Compound, Symmetry, Case, Functional, Result, experiment
C2H12N12O4, C2/c, at 1 GPa, HSE06+D3, atomic volume 9 Å3/atom, "C2H12N12O4 (C2/c) at ambient pressure: volume 9.21 Å³/atom (173 K, diffraction)"
monoclinic ScTaS₄, #10, +0.8% isotropic strain within the (100) plane, rVV10, atomic volume 22 Å3/atom, -
monoclinic TiNiCu₂, #11, -1% isotropic strain within the (001) plane, PET-OMAD-S (machine-learned potential), atomic volume 12 Å3/atom, -
MgHgBeS3, P3m1, -, PBE0, calculated minimum direct energy gap 2.935 eV, -